Calculated properties

Within HSE06 hybrid DFT, an YSc<sub>2</sub>Pd<sub>3</sub>(101) slab (#123) (9.4 Å thick film) is found to have a calculated band gap of 0.0 eV.
ordered Rb<sub>0.5</sub>K<sub>2.5</sub>As (#156) was studied in r2SCAN meta-GGA, where its volume equals 38 Å^3/atom.
an YNiCuZn(11-20) slab (#160) (6.2 Å thick film) was studied in rMS-RPBEl, where its calculated band gap equals 0.0 eV.
Ca<sub>2</sub>MgS<sub>3</sub> (#71) was studied in r2SCAN meta-GGA, where its volume equals 21 Å^3/atom.
a ScHfIr<sub>2</sub>(110) slab (#123) (6.6 Å thick film) was studied in r2SCAN meta-GGA, where its avg. NN distance r<sub>NN</sub> equals 2.747 angstrom, its distance between the top and bottom atomic planes of the slab equals 4.672 angstrom and its closest atom–atom distance equals 2.668 angstrom.
a TaFe(110) slab (#221) (10.7 Å thick film) was studied in GGA-PBEsol, where its WF equals 4.5 eV.
A neutral Cl vacancy in TlCdSbCl<sub>6</sub> (#149) (27-site supercell, all Δμ = 0 relative to the elemental phases) was studied in GGA-PBEsol, where its energy of formation equals 2.7 eV.
Within DD-r²SCANH, P4N6O (Pnnm) is found to have a calculated largest eigenvalue gap in the neighborhood of the Fermi level of 7.554 eV and a calculated HOMO-LUMO energy gap ΔE<sub>HL</sub> of 7.554 eV.
Within r²SCAN+rVV10, a sheet of γ-InSe (R3m) (3 layers) is found to have a conduction band minimum below the vacuum level of 4.6 eV. When InSe (layered, R3m) is measured, the electron affinity is 4.45 eV (few layers).
Within MACE-MPA-0 (machine-learned potential), the (100) surface of Zr2PtNi2 (P4/mbm) (6.9 Å film) is found to have a surface energy σ of 1.8 J/m2.
Mg<sub>2</sub>CrMn<sub>3</sub>S<sub>8</sub> (#166) was studied in r2SCAN meta-GGA, where its near-Fermi-level density of states (DOS, window half-width ≈ 0.4 eV) equals 0.344 states/eV per atom, its spin polarization near the Fermi level equals 99.98 % and its maximum atom-resolved spin moment equals 3.963 Bohr magnetons.
Within SCAN, a neutral H vacancy in SrH4O2I2 (C2/m) (27-atom cell) is found to have a net spin magnetic moment per cell of 1 Bohr magnetons and a maximum atom-resolved spin moment of 0.398 Bohr magnetons.
a Ti<sub>2</sub>FePtSb<sub>2</sub>(110) slab (#122) (6.4 Å thick film) was studied in DFT-LDA, where its ionization potential (IP) equals 4.5 eV.
Within GAM, FeCoNi<sub>6</sub> (#225) is found to have a near-Fermi-level density of states (DOS, window half-width ≈ 0.4 eV) of 1.157 states/eV per atom, a spin polarization near the Fermi level of -76.39 % and a maximum atom-resolved spin moment of 3.123 Bohr magnetons.
A (111) film of Ti6In2N (about 10 Å thick (on the ordered crystal's own axes), with Fe for the outermost In) was studied in GGA-PBEsol, where its avg. NN distance r<sub>NN</sub> equals 2.163 angstrom, its vertical distance between the top and bottom atoms equals 7.015 angstrom and its separation between a replacement atom and the closest atom in the rest of the thin film equals 2.342 angstrom.
A substitutional Au impurity at the Ta site in baddeleyite-type TaNO (1/8 substitution) was studied in r2SCAN meta-GGA, where its calculated largest eigenvalue gap in the neighborhood of the Fermi level equals 0.986 eV and its calculated HOMO-LUMO energy gap ΔE<sub>HL</sub> equals 0.986 eV. In experiments on undoped TaNO (P21/c), the band gap is 2.4 eV (powder, diffuse reflectance).
Within AM05, a RbC(010) slab (#62) (9.4 Å thick film) (remark: doubtful: it includes the strain energy of another functional's geometry) is found to have a surface energy σ of 0.3 J/m2.
A neutral Ta vacancy (site 2 of 3) in Ta<sub>6</sub>CN<sub>2</sub> (#164) (36-site supercell, all Δμ = 0 relative to the elemental phases) was studied in SCAN+rVV10 (remark: doubtful: it includes the strain energy of another functional's geometry), where its energy of formation equals 2.7 eV.
A neutral Ge vacancy in a sheet of PdGeSe4 (36-atom cell) was studied in HSE06 hybrid DFT, where its calculated largest eigenvalue gap in the neighborhood of the Fermi level equals 0.500 eV and its calculated HOMO-LUMO energy gap ΔE<sub>HL</sub> equals 0.500 eV.
an AgSn<sub>4</sub>Se<sub>5</sub>(110) slab (#87) (13.0 Å thick film) was studied in r2SCAN meta-GGA, where its WF equals 4.6 eV.
Within SOGGA, a substitutional Bi impurity at the Te site in mercury telluride (HgTe) (#216) (1/16 substitution) is found to have a calculated HOMO-LUMO energy gap ΔE<sub>HL</sub> of 0.000 eV.
Within r²SCAN+D3(BJ), a substitutional Pb impurity at the As site in Sb<sub>2</sub>AsS<sub>2</sub> (#12) (1/6 substitution) is found to have a unit cell dimension a of 11.01 angstrom, a b lattice parameter of 3.989 angstrom, a c-axis length of 12.45 angstrom, a mean distance between the dopant and its 3 nearest neighbours of 2.875 angstrom and a ΔV<sub>atom</sub>/V<sub>atom</sub> of 2.005 %.
alpha-MoB2 (P6/mmm) was studied in r2SCAN meta-GGA, where its unit cell dimension a equals 3.018 angstrom and its c-axis length equals 3.322 angstrom. Measurements on it find a = 3.04, c = 3.06 Å (C32, 68 at% B).
Within r²SCAN+SOC, a substitutional Pb impurity at the Ga site in CaZn<sub>3</sub>Ga (#107) (1/5 substitution) is found to have a near-Fermi-level density of states (DOS, window half-width ≈ 0.4 eV) of 0.369 states/eV per atom.
Within r2SCAN meta-GGA, Rb<sub>3</sub>K<sub>5</sub>Pd<sub>4</sub>S<sub>4</sub>Se<sub>4</sub> (#1) is found to have an enthalpy of formation of -1.1 eV atom⁻¹.
Cd5S3SeTe (Imm2) was studied in r2SCAN meta-GGA, where its m<sub>e</sub>* equals 0.12 m₀.
In<sub>2</sub>Sb<sub>2</sub>S<sub>3</sub>Te<sub>3</sub> (#6) was studied in r²SCAN+D3(BJ), where its calculated band gap equals 0.0 eV.
Within r²SCAN+rVV10, YInBi<sub>2</sub> (#123) is found to have a near-Fermi-level density of states (DOS, window half-width ≈ 0.2 eV) of 0.480 states/eV per atom and a mean Fermi velocity ⟨v<sub>F</sub>⟩ of 7.256 10⁵ m/s.
A neutral Ga antisite on the Cu site in Pd<sub>6</sub>CuGa (#123) (32-site supercell, all Δμ = 0 relative to the elemental phases) was studied in PET-OMat-S (machine-learned potential), where its energy of formation equals -1.5 eV.
A neutral Ag vacancy (site 2 of 3) in CaAg6Al6 (C2/m) (26-atom cell) was studied in HSE06 hybrid DFT, where its near-Fermi-level density of states (DOS, window half-width ≈ 0.4 eV) equals 0.249 states/eV per atom.
A neutral Ta vacancy (site 1 of 2) in HfTa<sub>2</sub>TiO<sub>8</sub> (#8) (36-site supercell, all Δμ = 0 relative to the elemental phases) was studied in AM05 (remark: doubtful: it includes the strain energy of another functional's geometry), where its energy of formation equals 0.9 eV.
Within GGA-PBEsol, a (110)-oriented film of LaCu<sub>2</sub>SnSb (film thickness ca. 9 Å, Miller indices {100} in the underlying tetragonal lattice, Ag substitution at the outermost Cu positions) (remark: doubtful) is found to have a near-Fermi-level density of states (DOS, window half-width ≈ 0.2 eV) of 0.442 states/eV per atom.